Simulation summary

Crystal; Space group; Case; Functional; Remark; Result; experimental value
Ge2Y; Cmmm; -; DFT-r2SCAN; -; "density 6.07 g/cm³; energy above competing phases 75 meV/atom; cohesive energy 4.57 eV/atom; states at Fermi level 0.28 per eV per atom"; -
CdZn3Se4; P-43m; -; r2SCAN+rVV10; -; calculated band gap 1.58 eV; CdZn3Se4 (alloy, F-43m): band gap = 2.46 eV (film, 15 K, photoluminescence)
CoW; P63/mmc; -; DFT-r2SCAN; the magnetic order is undecided; magnetic moment 0.00 μB per atom; -
AlMn3; Fm-3m; (110) facet; DFT-r2SCAN; -; work function 4.48 eV; -
Cu3InTe4; P-4m2; -; r2SCAN+rVV10; -; formation energy -0.17 eV per atom; -
AgInTe8Zn6; P-42m; -; r2SCAN+rVV10; -; "density 5.78 g/cm³; energy above competing phases 9 meV/atom; cohesive energy 2.72 eV/atom"; -
double perovskite lanthanum zinc titanate; -; (111) facet; DFT-r2SCAN; -; ionization energy 6.05 eV; -
Hf4NO; P2/m; (20-1) facet; r2SCAN+rVV10; -; work function 3.94 eV; -